Simulation summary

RbAl<sub>2</sub>F<sub>7</sub> (space group P2/m) was studied in PBE0, where its calculated direct band gap equals 10.07 eV, its ρ<sub>calc</sub> equals 3.04 g/cc and its E<sub>compound</sub> − E<sub>competing</sub> phases equals 25 meV/atom.
Within HSE06, BaLa2Se4 (space group I-42d) is found to have a calculated direct band gap of 2.61 eV.
Within HSE06, La2SiCl2 (space group P-3m1) is found to have a calculated direct band gap of 0.84 eV.
RbNaIn<sub>2</sub>Te<sub>4</sub> (space group P4/nbm) was studied in HSE06, where its calculated direct band gap equals 1.67 eV.
Ba<sub>2</sub>CaAs<sub>2</sub> (space group Ibam) was studied in PBE, where its calculated direct band gap equals 0.62 eV.
Within HSE06, GeB<sub>2</sub>O<sub>3</sub>F<sub>2</sub> (space group P31m) is found to have a calculated direct band gap of 6.76 eV.
Within r²SCAN, LiCu3O4 (space group Cmmm) is found to have a calculated direct band gap of 0.43 eV.
NaCaBi (space group Pnma) was studied in HSE06, where its calculated direct band gap equals 0.88 eV and its calculated electronic band gap E<sub>g</sub> with SOC included equals 0.37 eV.
Li<sub>2</sub>MgSi (space group F-43m) was studied in HSE06, where its calculated direct band gap equals 2.58 eV.
Within PBE, CuCrSnS<sub>4</sub> (space group Imma) is found to have a calculated direct band gap of 0.49 eV. Experiment gives CuCrSnS4 (cubic, Fd-3m) a band gap of 0.9 eV.
NaCoGeO4 (space group P21/m) was studied in r²SCAN, where its calculated direct band gap equals 2.16 eV.
HgTe (space group P4/mcc) was studied in HSE06, where its calculated direct band gap equals 1.31 eV. Measurements on HgTe (F-43m) find a band gap of 0 eV (a semimetal, at an unstated temperature).
Within HSE06, CsTlO<sub>2</sub> (space group R-3m) is found to have a calculated direct band gap of 2.36 eV.
Within PBE, PtSnS (space group Pca2<sub>1</sub>) is found to have a calculated direct band gap of 0.71 eV.
Within HSEsol, Tl<sub>2</sub>Cu<sub>2</sub>SnS<sub>4</sub> (space group C222) is found to have a calculated direct band gap of 1.38 eV and a ρ<sub>calc</sub> of 6.57 g/cc.
Within r²SCAN+D4, C5H8O4Se2 (space group P1) is found to have a calculated direct band gap of 2.81 eV.
ordered GeSe<sub>0.5</sub>S<sub>1.5</sub> (space group C2) was studied in r²SCANh, where its calculated direct band gap equals 3.42 eV, its ρ<sub>calc</sub> equals 3.53 g/cc and its E<sub>compound</sub> − E<sub>competing</sub> phases equals 10 meV/atom.
Within HSE06, LuO(IO3) (space group C2/m) is found to have a calculated direct band gap of 4.16 eV, a ρ<sub>calc</sub> of 6.93 g/cc and an E<sub>compound</sub> − E<sub>competing</sub> phases of 33 meV/atom.
LiLu2PS2 (space group P-3m1) was studied in HSE06, where its calculated direct band gap equals 2.36 eV.
Within r²SCAN, Rb<sub>5</sub>Lu(O<sub>2</sub>)<sub>4</sub> (space group I222) is found to have a calculated direct band gap of 2.19 eV.
Cs<sub>3</sub>PaO<sub>4</sub> (space group C2) was studied in HSE06, where its calculated direct band gap equals 1.95 eV.
Within r²SCAN+rVV10, Y(OH)Se (space group P3m1) is found to have a calculated direct band gap of 2.16 eV.
Within PBE, NaMn2Br6 (space group C2/m) is found to have a calculated direct band gap of 0.25 eV.
Within HSE06, Cs<sub>2</sub>BaSrBi<sub>2</sub> (space group P2<sub>1</sub>/m) is found to have a calculated direct band gap of 1.46 eV.
Within HSE06, Na2As2Se3S (space group P1) is found to have a calculated direct band gap of 1.91 eV.
Within PBE0, K<sub>2</sub>C<sub>3</sub>O<sub>4</sub>F<sub>6</sub> (space group Cm) is found to have a calculated direct band gap of 8.36 eV, a ρ<sub>calc</sub> of 1.98 g/cc and an E<sub>compound</sub> − E<sub>competing</sub> phases of 23 meV/atom.
Within HSE06, alpha-Ga<sub>2</sub>O<sub>3</sub> is found to have a calculated direct band gap of 4.95 eV. When Ga2O3 (R-3c) is measured, the smallest direct gap is 5.3 eV (α (corundum)).
TlSe-type TlInS<sub>2</sub> (space group I4/mcm) was studied in HSE06, where its calculated direct band gap equals 1.53 eV and its ρ<sub>calc</sub> equals 6.00 g/cc. Measurements on TlInS2 (layered, C2/c) find a smallest direct gap of 2.58 eV (10 K, absorption and reflection spectroscopy).
K<sub>2</sub>TiAs<sub>2</sub> (space group Ibam) was studied in PBE, where its calculated direct band gap equals 0.35 eV.
Within HSE06, PrCuO<sub>2</sub> (space group R-3m) (remark: 4f levels left out) is found to have a calculated direct band gap of 3.85 eV.
LiHCO<sub>3</sub> (space group Cc) was studied in HSE06, where its calculated direct band gap equals 7.80 eV, its ρ<sub>calc</sub> equals 1.95 g/cc and its E<sub>compound</sub> − E<sub>competing</sub> phases equals 28 meV/atom.
Ba<sub>2</sub>SrMoO<sub>6</sub> (space group C2/m) was studied in HSE06, where its calculated direct band gap equals 3.66 eV.